{"compound": "Co2Se3", "space_group": "R-3c", "system": "(0001) surface, 10.3 Å film", "method": "MS-PBEl", "remark": "doubtful: it includes the strain energy of another functional's geometry", "γ_surf [J/m²]": 0.99}
{"compound": "Cd2GeSe4", "space_group": "I-4", "system": "neutral Cd-on-Ge antisite, 35-atom cell", "method": "LDA", "remark": "doubtful: the moment doesn't fit the electron count, so bands are partly filled on this k-mesh", "total magnetization of the cell [μB]": 0.605, "maximum local spin moment [μB]": 0.083}
{"compound": "hexagonal NTa2", "space_group": "P-31m, #162", "system": "(11-20) slab, 7.9 Å film", "measured": "bulk NTa2 (hexagonal, P63/mmc): band gap = 0 eV (metallic, no gap)", "method": "r²SCAN", "calculated bandgap [eV]": 0.00}
{"compound": "Nb5Si3", "space_group": "Fmmm, #69", "system": "yttrium on the niobium site (site 3 of 3), 1 in 20", "method": "MS-PBEl", "electronic density of states near the Fermi level (within about 0.4 eV) [states/eV per atom]": 0.380}
{"compound": "CoCrCuS4", "space_group": "P222, #16", "method": "r2SCAN+rVV10", "remark": "doubtful", "bulk elastic modulus [GPa]": 29}
{"compound": "BiISe", "space_group": "P21/m, #11", "system": "sheet, 1 layer", "measured": "BiISe (Pnma): electron affinity = 4.1 eV (film, UPS ionisation energy minus the measured optical gap)", "method": "HSE06+D3", "E_vac − E_CBM [eV]": 4.39}
{"compound": "NaScIn2Cl6", "space_group": "R3", "system": "neutral Sc-on-In antisite (site 1 of 2), 30-atom cell", "method": "r2SCAN+rVV10", "calculated widest band gap in the vicinity of the Fermi level [eV]": 1.964, "calculated E_LUMO − E_HOMO [eV]": 0.000}
{"compound": "AgAu5CaLa2", "space_group": "Amm2, #38", "method": "r²SCAN", "volume [Å3/atom]": 24.0}
{"compound": "wurtzite-derived N2SiZn", "method": "HSE06", "calculated widest band gap in the vicinity of the Fermi level [eV]": 4.818, "calculated E_LUMO − E_HOMO [eV]": 4.818}
{"compound": "Lu2O3", "space_group": "R-3c, #167", "measured": "Lu2O3 (Ia-3): band gap = 5.5 eV (optical edge)", "method": "HSE03", "calculated minimum direct band gap [eV]": 5.624}
{"compound": "Ag3Zn3In", "space_group": "P63/m", "system": "(0001) surface, 4.6 Å film", "method": "HSE06", "remark": "doubtful", "electronic density of states near the Fermi level (within about 0.2 eV) [states/eV per atom]": 0.456}
{"compound": "IrV7", "space_group": "I4/mmm, #139", "system": "neutral vanadium antisite on the iridium site, 32-atom cell, V-rich", "method": "GAM", "remark": "doubtful: it includes the strain energy of another functional's geometry", "formation enthalpy [eV]": -0.01}